Computed values

MgTa2O6 (magnesium tantalum oxide) (Cmmm, No. 65); SevenNet-0 (machine-learned potential); shear modulus (Hill average) 80.48 GPa; Young's modulus (Hill average) 208.4 GPa; energy relative to the P42/mnm order 42.88 meV/atom; Poisson's ratio (Hill average) 0.295; longitudinal speed of sound in a polycrystal 6.053 km/s; transverse speed of sound in a polycrystal 3.265 km/s
SnGeSe2 (Pmc21), +1% uniaxial strain along [100]; DFT-LDA (remark: doubtful); mean electron effective mass 0.20 electron masses
Sr2HfSnO6 (C2/m), at 4.5 GPa; GGA-PBE (remark: doubtful); hole mass (harmonic mean over directions) 2.117 m_e
zinc blende AlP, (110) in-plane biaxial strain of +1.2%; DFT-LDA; energy relative to the unstrained cell 3.139 meV/atom; mean in-plane stress, positive in tension 2.129 GPa
Mg-In-Sn compound Mg6InSn (P4/mmm, No. 123); DFT-LDA; density of states within about 0.2 eV of the Fermi level 0.418 states/eV per atom
Co-Cu-Al compound Co3Cu4Al (P3m1, No. 156); EAM (force field) (remark: without LO-TO splitting); highest zone-center phonon frequency 303 cm⁻¹
wurtzite CdTe (P63mc); GGA-PBE; lattice constant a 4.658 Å; lattice constant c 7.639 Å; density 5.552 g/cm³; mean distance to the nearest neighbour 2.855 Å [measured: a = 4.57, c = 7.47 Å (hexagonal), density = 5.9 g/cm³ (wurtzite, 300 K)]
δ-TaN (Fm-3m, No. 225); r²SCAN; volume 11 Å³ per atom [measured: TaN (P6/mmm): volume = 11.28 Å³/atom (diffraction)]
Ca2CeWS6 (calcium cerium tungsten sulfide) (P4/mmm, No. 123); SevenNet-0 (machine-learned potential); volume 25 Å³ per atom
MnPS3 (C2/m, No. 12), +5.4% shear, axes [010] and [100]; GGA-PBE; calculated band gap 1.1 eV [measured: unstrained MnPS3 (monoclinic, C2/m): optical gap = 3.0 eV]
GeBiSbTe4 (P2/m, No. 10), (100) in-plane biaxial strain of +2%; PET-OMat-S (machine-learned potential); volume 31 Å³ per atom
LiTlF4 (R-3m); r²SCAN (remark: doubtful: it includes the strain energy of another functional's geometry); formation energy -2.3 eV per atom